CaSbAsO6 (space group P312)
functional: DD-PBE0
computed E_g^dir: 6.532 eV

Ag2CdSnSe4 (space group I-42m)
functional: B3PW91
computed E_g^dir: 0.974 eV

C2H6Zn (space group P21/c), at 1.5 GPa
functional: DSH
computed E_g^dir: 7.240 eV

CaGeTe2 (space group R-3m)
functional: HSE06 hybrid DFT
computed E_g^dir: 2.088 eV

2H delafossite silver aluminate, +1% equibiaxial strain in (0001)
functional: HSE06 hybrid DFT
computed E_g^dir: 4.179 eV

Li2CdSiSe3Te (space group Cm)
functional: r2SCAN meta-GGA
computed E_g^dir: 2.022 eV

SrAg2S2 (space group P-3m1)
functional: HSE06 hybrid DFT
computed E_g^dir: 1.851 eV

Te2Se (space group R3m), -1.2% equibiaxial strain in (0001)
functional: GW (G0W0@HSE06)
computed E_g^dir: 1.077 eV

Al2SSe2 (space group Cc), +1% equibiaxial strain in (010)
functional: DD-r2SCANH
computed E_g^dir: 4.391 eV

HfSnO4 (space group Cmmm), +1% biaxial strain parallel to (001), zero out-of-plane strain
functional: DD-r2SCANH
computed E_g^dir: 4.863 eV

CsK2I3 (space group P-3m1)
functional: DSH
computed E_g^dir: 6.565 eV

WZ gallium arsenide
functional: r2SCAN+D3(BJ)-ATM
computed E_g^dir: 1.059 eV
observed: GaAs (zincblende, F-43m): band gap 1.42 eV (300 K, spectroscopic ellipsometry)

PbZnSe2 (space group R3m)
functional: HSE06 hybrid DFT
computed E_g^dir: 1.851 eV

AgCuCo2O4 (space group P-6m2)
functional: HSE06 hybrid DFT
computed E_g^dir: 3.101 eV

pseudocubic Si3P4 (space group P-43m), +0.75% biaxial strain in the (110) plane
functional: DFT (PBEsol)
remark: doubtful: the gap is so narrow that the bands may be crossed or inverted
computed E_g^dir: 0.346 eV

α-Bi2SeO5, -1.6% equibiaxial strain in (100)
functional: rVV10
computed E_g^dir: 2.717 eV

KClF2 (space group C2/m)
functional: WC
computed E_g^dir: 3.528 eV

Na3InP2 (space group Ibam), -3% equibiaxial strain in (001)
functional: DSH
computed E_g^dir: 1.856 eV
observed: unstrained Na3InP2 (P21/c): band gap 1.37 eV (powder, UV-Vis reflectance)

ordered PbSnSeS0.5Te0.5 (space group Cm), +3% biaxial strain parallel to (001), zero out-of-plane strain
functional: revTPSS
computed E_g^dir: 0.502 eV

Cd3Zn3Se2Te4 (space group Cm), at the lattice parameters of Cd3Zn3S2Te4
functional: r2SCAN meta-GGA
computed E_g^dir: 0.866 eV

ScNaTe2 (space group P-42_1m)
functional: rSCAN
computed E_g^dir: 0.887 eV

chalcopyrite magnesium germanium phosphide, -2% equibiaxial strain in (100)
functional: HSE06 hybrid DFT
computed E_g^dir: 1.956 eV
strain energy E_s: 6.032 meV/atom
mean in-plane stress (negative in compression): -2.236 GPa
observed: unstrained MgGeP2 (sphalerite, F-43m): band gap 2.0 eV

aluminum oxychloride (AlOCl) (space group Pmmn)
functional: HSE06+D3(BJ)
computed E_g^dir: 7.774 eV

ScAl2N3 (space group I-4m2), uniaxially strained by -2.25% along [100]
functional: DFT (PBEsol)
computed E_g^dir: 2.256 eV